AgCs2NbSe4 (space group C2/c), iodine incorporated on the selenium sublattice (I(Se)), 1 of 16 replaced
functional: optB88-vdW
calculated width of the largest electronic gap close to E_F: 1.682 eV
calculated electronic gap between occupied and empty levels: 0.098 eV

In2S3 (space group Fddd), neutral In vacancy (site 1 of 2), 40-atom cell
functional: HSE06 hybrid DFT
remark: doubtful
calculated width of the largest electronic gap close to E_F: 0.716 eV
expt.: undoped In2S3 (beta, tetragonal, I41/amd): band gap = 2.0 eV (single crystal, optical absorption)

In3Ga4As7 (space group P1), neutral Ga-on-In antisite (site 1 of 3), 28-atom cell
functional: TPSSh
calculated width of the largest electronic gap close to E_F: 0.583 eV
calculated electronic gap between occupied and empty levels: 0.583 eV

Cu2GeO4 (space group C2/c), chromium incorporated on the germanium sublattice (Cr(Ge)), 1 of 4 replaced
functional: HSE06 hybrid DFT
remark: doubtful
calculated width of the largest electronic gap close to E_F: 2.680 eV